Calculated properties

crystal	space group	system	method	result	experimental value
AgY	Pm-3m	-	rev-vdW-DF2	formation energy -0.38 eV/atom	formation enthalpy = -53.6 kJ/mol
In3Lu5	P63/mcm	-	revPBE+D3	lattice constant a 8.783 Å; lattice constant c 6.251 Å	-
ZnGdCsTe3	Cmcm	-	B3LYP	lattice constant a 4.569 Å; lattice constant b 17.554 Å; lattice constant c 12.080 Å	a = 4.416, b = 16.715, c = 11.699 Å (153 K, X-ray diffraction, on the paper's own axes)
monoclinic GaTe	C2/m	on the r2SCAN+rVV10 structure	G₀W₀@HSE06	calculated least direct gap 2.07 eV	band gap = 1.8 eV (0 K)
Al2Ca3Si3O12	Ia-3d	-	vdW-DF3-opt2	elastic constant C33 310 GPa; elastic constant C44 98.2 GPa; elastic constant C66 98.2 GPa	C44 = 104.6 GPa (grossular, garnet, single crystal, 298 K, 99 mol% grossular)
NaCl-type sodium iodide	-	at the r2SCAN+rVV10 geometry	r2SCAN+rVV10 with independent particles and G0W0's gap	electronic permittivity 3.06	electronic permittivity = 2.9 (from n squared)
hexagonal lanthanum oxysulfide	P-3m1	-	DFT-PBEsol	lattice constant a 4.018 Å; lattice constant c 6.874 Å	a = 4.049, c = 6.939 Å (diffraction)
epsilon-SnCu3	Cmcm	-	rev-vdW-DF2	volume 14.4 Å³/atom	volume = 14.27 Å³/atom (293 K, diffraction)
7M-calcium pyrotantalate	-	-	DFT-PBEsol	lattice constant a 12.689 Å; lattice constant b 7.362 Å; lattice constant c 42.374 Å; cell angle β 95.65 degrees	-
Gd4GaSbS9	Aea2	-	revPBE+D3	volume 21.2 Å³/atom	volume = 22.16 Å³/atom (293 K, diffraction)
neodymium scandate (NdScO3)	Pnma	-	DFT-PBE	electronic permittivity 4.89	-
CuCaP2O7	P21/c	-	DFT-PBE	formation energy -2.17 eV/atom	-